First-principles data

crystal; space group; system; theory; result; experiment
Cs2Na2ZrS3Se; P1; -; r²SCAN; "lattice constant a 6.832 Å; lattice constant b 6.946 Å; lattice constant c 7.743 Å; density 2.824 g/cm³; mean distance to the nearest neighbour 2.749 Å"; -
Bi2S2Se; No. 166; -; r2SCAN+D3(BJ); "lattice constant a 4.063 Å; lattice constant c 28.41 Å; density 6.879 g/cm³; mean distance to the nearest neighbour 2.799 Å; shortest distance from S to its first shell of neighbours 2.732 Å; longest distance from S to its first shell of neighbours 2.732 Å"; -
ordered Hg0.6Zn0.4Te; No. 119; -; r²SCAN; "lattice constant a 4.509 Å; lattice constant c 32.04 Å; density 6.986 g/cm³; mean distance to the nearest neighbour 2.736 Å; shortest distance from Te to its first shell of neighbours 2.674 Å; longest distance from Te to its first shell of neighbours 2.833 Å"; -
ordered Si0.5Ge0.3Sn0.2; No. 160; under 2 GPa pressure; r²SCAN; "lattice constant a 4.018 Å; lattice constant c 49.39 Å; density 4.297 g/cm³; mean distance to the nearest neighbour 2.414 Å; shortest distance from Ge to its first shell of neighbours 2.381 Å; longest distance from Ge to its first shell of neighbours 2.622 Å"; -
copper indium telluride; No. 8; -; PBEsol; "lattice constant a 7.524 Å; lattice constant b 4.356 Å; lattice constant c 7.615 Å; density 6.114 g/cm³; mean distance to the nearest neighbour 2.618 Å; mean distance from In to its 4 nearest neighbours 2.828 Å"; CuInTe2 (chalcopyrite, I-42d): density = 6.1 g/cm³
ordered In0.5Ga0.5P; No. 65; under 1.5 GPa pressure; r²SCAN; "lattice constant a 9.516 Å; lattice constant b 9.989 Å; lattice constant c 3.986 Å; density 4.321 g/cm³; mean distance to the nearest neighbour 2.397 Å; shortest distance from In to its first shell of neighbours 2.493 Å"; -
Pb4SSe2Te; P2/m; +1.6% biaxial strain in the (001) plane; r²SCAN; "lattice constant a 7.743 Å; lattice constant b 4.472 Å; lattice constant c 7.524 Å; density 7.779 g/cm³; mean distance to the nearest neighbour 3.092 Å; shortest distance from S to its first shell of neighbours 3.066 Å"; -
CGeSi2; No. 42; -; r²SCAN; "lattice constant a 3.495 Å; lattice constant b 8.843 Å; lattice constant c 8.465 Å; density 3.574 g/cm³; mean distance to the nearest neighbour 1.958 Å"; -
BaSb2SnZn; No. 36; under 1 GPa pressure; r²SCAN; "lattice constant a 4.740 Å; lattice constant b 17.68 Å; lattice constant c 7.380 Å; density 6.067 g/cm³; mean distance to the nearest neighbour 2.946 Å; shortest distance from Sn to its first shell of neighbours 2.963 Å"; -
GeW; No. 198; -3% [111] uniaxial strain; PBEsol; "lattice constant a 4.931 Å; density 14.22 g/cm³; mean distance to the nearest neighbour 2.482 Å; shortest distance from Ge to its first shell of neighbours 2.444 Å; longest distance from Ge to its first shell of neighbours 3.104 Å; mean transverse strain 0.866 %"; -
ordered BaS0.2Se0.8; No. 71; +1.6% [010] uniaxial strain; r²SCAN; "lattice constant a 4.656 Å; lattice constant b 6.713 Å; lattice constant c 23.30 Å; density 4.718 g/cm³; mean distance to the nearest neighbour 3.280 Å; shortest distance from S to its first shell of neighbours 3.235 Å"; -
Ba2AlNbO6; Fm-3m; at 3 GPa; r²SCAN; "lattice constant a 7.932 Å; density 6.529 g/cm³; mean distance to the nearest neighbour 2.134 Å; shortest distance from Al to its first shell of neighbours 1.960 Å; longest distance from Al to its first shell of neighbours 1.960 Å; change in volume -1.631 %"; -
Ag2ZrCl6; R-3; +1% biaxial strain in the (0001) plane; r2SCAN+D3(BJ); "lattice constant a 6.651 Å; lattice constant c 17.35 Å; density 3.895 g/cm³; mean distance to the nearest neighbour 2.503 Å; shortest distance from Zr to its first shell of neighbours 2.477 Å; longest distance from Zr to its first shell of neighbours 2.477 Å"; -
B7N5P2; No. 119; under 20 GPa pressure; r²SCAN; "lattice constant a 2.692 Å; lattice constant c 26.86 Å; density 3.545 g/cm³; mean distance to the nearest neighbour 1.624 Å; shortest distance from N to its first shell of neighbours 1.588 Å; longest distance from N to its first shell of neighbours 1.594 Å"; -
Sr2GeO4; P21/c; -; r²SCAN; "lattice constant a 5.844 Å; lattice constant b 7.218 Å; lattice constant c 11.10 Å; density 4.964 g/cm³; mean distance to the nearest neighbour 1.954 Å; β of the conventional cell 116.9 °"; -
AuGaNi2; No. 123; under biaxial strain of -2.4% in the (001) plane; r²SCAN; "lattice constant a 3.713 Å; lattice constant c 3.682 Å; density 12.57 g/cm³; mean distance to the nearest neighbour 2.614 Å; shortest distance from Ga to its first shell of neighbours 2.614 Å; longest distance from Ga to its first shell of neighbours 2.625 Å"; -
AlGa3InSb5; No. 160; -; r²SCAN; "lattice constant a 4.404 Å; lattice constant c 53.98 Å; density 5.274 g/cm³; mean distance to the nearest neighbour 2.674 Å; shortest distance from Al to its first shell of neighbours 2.677 Å; longest distance from Al to its first shell of neighbours 2.685 Å"; -
Bi2CaMg2; No. 164; -; r²SCAN; "lattice constant a 4.747 Å; lattice constant c 7.706 Å; density 5.595 g/cm³; mean distance to the nearest neighbour 2.996 Å; shortest distance from Ca to its first shell of neighbours 3.318 Å; longest distance from Ca to its first shell of neighbours 3.318 Å"; a = 4.73, c = 7.68 Å (diffraction), density = 5.8 g/cm³ (Al2CaSi2 type, direct density measurement)
AlBGa2Sb4; No. 111; -; r²SCAN; "lattice constant a 5.943 Å; lattice constant c 5.906 Å; density 5.288 g/cm³; mean distance to the nearest neighbour 2.470 Å; mean distance from Ga to its 4 nearest neighbours 2.640 Å"; -
SrCu2O2; I41/amd; +1% uniaxial strain along [001]; r²SCAN; "lattice constant a 5.432 Å; lattice constant c 9.893 Å; density 5.613 g/cm³; mean distance to the nearest neighbour 1.964 Å; shortest distance from Sr to its first shell of neighbours 2.473 Å; longest distance from Sr to its first shell of neighbours 2.716 Å"; unstrained SrCu2O2 (I41/amd): a = 5.469, c = 9.826 Å (powder), density = 5.54 g/cm³ (single crystal, X-ray density, X-ray diffraction)
Br4NbOTl; No. 5; under 1 GPa pressure; r2SCAN+rVV10; "lattice constant a 12.75 Å; lattice constant b 3.944 Å; lattice constant c 7.574 Å; density 5.798 g/cm³; mean distance to the nearest neighbour 2.432 Å; shortest distance from Nb to its first shell of neighbours 1.772 Å"; Br4NbOTl (C2): a = 13.049, b = 4.027, c = 7.706 Å (crystal structure determination, on the paper's own axes)
B1 aluminum nitride; -; under 5 GPa pressure; r²SCAN; "lattice constant a 4.011 Å; density 4.220 g/cm³; mean distance to the nearest neighbour 2.005 Å; shortest distance from Al to its first shell of neighbours 2.005 Å; longest distance from Al to its first shell of neighbours 2.005 Å; change in volume -1.722 %"; "AlN (2H, P63mc) at ambient pressure: density = 3.26 g/cm³; AlN (Fm-3m) at ambient pressure: a = 4.045 Å (powder)"
TiTaRu2; Cmcm; -; r²SCAN; "lattice constant a 6.219 Å; lattice constant b 8.815 Å; lattice constant c 4.398 Å; density 11.87 g/cm³; mean distance to the nearest neighbour 2.682 Å"; -
BiLi2LuTe4; No. 10; -; r²SCAN; "lattice constant a 7.520 Å; lattice constant b 4.338 Å; lattice constant c 7.559 Å; density 6.494 g/cm³; mean distance to the nearest neighbour 3.049 Å; β of the conventional cell 109.6 °"; -